| formula | space group | case | experiment | method | remark | result |
|---|---|---|---|---|---|---|
| Pt5NiCu4 | P4/mmm | - | - | PET-OMat-S (machine-learned potential) | without LO-TO splitting | ω_max(Γ) 234 cm^-1 |
| HfWS₂Te₂ | P3m1 | - | - | HSE06 | - | theoretical band gap 0.00 eV |
| HfSnPtS₆ | P-31c | - | - | rev-vdW-DF2 | - | reciprocal of the direction-averaged inverse hole effective mass 1.152 mₑ; energy relative to the ordered P312 structure -0.677 meV per atom |
| Ca₃Ga₄Si₂ | C2/m | - | - | GGA-PBEsol | - | V/N 21.6 A^3/atom |
| Nb₂Cu₃ | I4/mmm | - | - | LDA | - | density of states N(E) averaged over approximately E_F ± 0.2 eV 0.690 states/eV per atom |
| Zn2SnSe4 | I-4 | - | - | GGA-PBEsol | - | V/N 24.8 A^3/atom |
| Mg₂Y₆N | Fm-3m | (001) in-plane biaxial strain of -2.4% | - | HSE06 | - | density of states N(E) averaged over approximately E_F ± 0.2 eV 0.559 states/eV per atom; strain energy E_s 10.31 meV per atom; direction-averaged in-plane stress σ_ip (positive for tension) -2.669 GPa |
| WNb₂S₄Se₂ | P3m1 | - | - | rev-vdW-DF2 | - | ΔH_f -0.99 eV atom⁻¹ |
| HfTiPd₂Ge₄ | P4mm | - | - | LDA | - | density of states N(E) averaged over approximately E_F ± 0.2 eV 0.606 states/eV per atom |
| Cu₆BiSn | P-6m2 | - | - | SevenNet-l3i5 (machine-learned potential) | - | elastic stiffness c44 28.79 GPa; Hill-averaged Poisson ratio 0.439 |
| ScP | P-6m2 | uniaxial [11-20] strain of -1.5% | unstrained ScP (Fm-3m): volume 18.74 Å³/atom (diffraction) | r²SCAN | - | V/N 19.5 A^3/atom |
| 15R-ZnS | - | +1.5% strain along the [0001] axis, no transverse cell relaxation | unstrained ZnS (zinc blende, F-43m): band gap 3.68 eV (direct, bulk) | GGA-PBEsol | - | theoretical E_g (direct) 2.030 eV |
| Cd2HgZnS4 | Pm | - | - | r²SCAN | - | lattice parameter along the a axis 6.675 Å; b-axis lattice constant 4.064 Å; lattice parameter c 7.086 Å; density 5.348 g/cm3; average nearest-neighbour interatomic distance 2.446 Å; conventional unit cell angle β 90.04 degrees |
| LiSr2CuO4 | P4/mmm | - | - | HSE06 | - | theoretical E_g (direct) 2.424 eV |
| Sr2NiTaO6 | Fm-3m | spins alternating (001) planes | - | r²SCAN | - | density 7.038 g/cm3; average nearest-neighbour interatomic distance 2.114 Å |
| Na₂PdBr₆ | R-3 | fixed Na₂PdCl₆ cell | - | rev-vdW-DF2 | - | modulus of rigidity (Hill average) 13.10 GPa; polycrystalline Young's modulus (Hill) 36.08 GPa; elastic stiffness c11 66.52 GPa; elastic stiffness c12 39.02 GPa; elastic stiffness c13 42.26 GPa |
| Cs3K3Bi2 | P3m1 | - | - | PET-OMAD-S (machine-learned potential) | - | V/N 49.3 A^3/atom |
| Pt₄Ag₃Sn | I4/mmm | biaxially strained by +2.4% in the (110) plane, cell otherwise fixed | - | HSE06 | - | theoretical band gap 0.00 eV |
| Ta₄AuC₂Sb | P-6m2 | fixed Ta₄AuC₂As cell | - | MS-PBEl | - | density of states N(E) averaged over approximately E_F ± 0.2 eV 0.243 states/eV per atom |
| WMoO5 | Pmma | - | - | HSE06 | doubtful: it includes the strain energy of another functional's geometry | ΔH_f -1.82 eV atom⁻¹ |
| SrGe₂Te₃ | P-3m1 | - | - | PET-OMat-S (machine-learned potential) | without LO-TO splitting | ω_max(Γ) 152 cm^-1 |
| NiCuSn | Imma | at 4.5 GPa | - | PET-OMat-S (machine-learned potential) | - | V/N 14.4 A^3/atom |
| C₂N₂O₃ | Pnma | - | - | r²SCAN+D3(BJ) | - | V/N 13.8 A^3/atom |
| LuPo | P6₃/mmc | - | - | PET-MAD-S 1.6 (machine-learned potential) | without LO-TO splitting | ω_max(Γ) 122 cm^-1 |
| Cu₂Ni₃Sn₂ | C2/m | (001) in-plane biaxial strain of +1.5% | - | OFR2 | - | density of states N(E) averaged over approximately E_F ± 0.2 eV 0.611 states/eV per atom |
| TaW₄Ru₄ | I4/mmm | - | - | LDA | - | theoretical band gap 0.00 eV |
| Mg₆TeSe₅ | C2/m | - | - | r²SCAN | - | aggregate shear-wave velocity V_S 3.161 km s⁻¹; Debye temperature Θ_D from the average sound velocity 374.7 K |
| CuCl₂ | P2₁/c | - | - | LDA | - | magnetic moment 0.32 μB per atom |
| CaTiH₅ | Imma | - | - | SevenNet-0 (machine-learned potential) | doubtful: it relaxed to a cell whose proportions differ from the given one's by over 8% | V/N 10.9 A^3/atom |
| Sc₃CuPt | P2/m | - | - | r²SCAN | - | lattice parameter along the a axis 5.602 Å; b-axis lattice constant 4.529 Å; lattice parameter c 7.896 Å; density 6.523 g/cm3; average nearest-neighbour interatomic distance 2.759 Å; conventional unit cell angle β 90.03 degrees |
| CuAgB2Se4 | I-4 | +0.5% biaxial strain in the (001) plane | - | HSE06 | - | lattice parameter along the a axis 5.569 Å; lattice parameter c 9.352 Å; density 5.827 g/cm3; average nearest-neighbour interatomic distance 2.193 Å; d_min(Cu–first shell) 2.487 Å; longest center-to-vertex distance in the Cu coordination polyhedron 2.487 Å |
| ordered In₀.₂₅Ga₀.₇₅N | Pmm2 | - | - | GFN1-xTB (tight binding) | - | V/N 13.8 A^3/atom |